Calculated properties

Compound  Symmetry  System  Method  Remark  net spin moment [μB/atom]  measured
CdMn2ZnTe4  Cm, no. 8  +2% (001) biaxial strain, out-of-plane dimension fixed  DFT-PBEsol  -  1.25  -
Sb2RuAlO6  C2/m  at 6 GPa  DFT (LDA)  -  0.00  -
ZrVN2  P4/mmm  -  DFT (r2SCAN)  -  0.54  -
FePtNi  P3m1, no. 156  (0001) plane strained biaxially by +1%  DFT (LDA)  -  1.23  -
Sr2MnCoO6  P4/mmm, no. 123  (110) plane strained biaxially by -0.5%  DFT-PBE  -  0.54  -
Ru2Co4NiPt  P2/m, no. 10  (010) plane strained biaxially by +3%  DFT (LDA)  -  0.90  -
ordered Fe3Ge0.5Si0.5  P4/mmm, no. 123  (001) plane strained biaxially by -2%  PW91  -  1.56  -
Fe5Co3Pt2  P4/mmm, no. 123  lattice fixed to that of Fe5Co3Ni2  WC  -  1.84  -
TiAlO3  R3c, no. 161  -  revPBE  -  0.20  -
FePt  R-3m, no. 166  -  DFT (r2SCAN)  -  1.70  FePt (P4/mmm): saturation moment per atom 1.7 μB (magnetization)
VAsCl  Amm2, no. 38  -4.5% (100) biaxial strain, out-of-plane dimension fixed  PBE+D3(BJ)  doubtful: the cell may not be fully relaxed  0.00  -
NbV2MoS6  R3  +1.5% biaxial strain in the (0001) plane  DFT-PBEsol  -  0.08  -
Mn2PI  P-6m2, no. 187  -  DFT-PBE  not the ground state  1.92  -
La3TiO6  P-62m, no. 189  -  DFT (r2SCAN)  -  0.08  -
Fe5Co4Pd  P4/mmm, no. 123  (001) plane strained biaxially by -1%  vdW-DF-C09  -  2.11  -
Sr2ZrRuO6  P4/mmm, no. 123  at 2 GPa  SCAN  -  0.00  -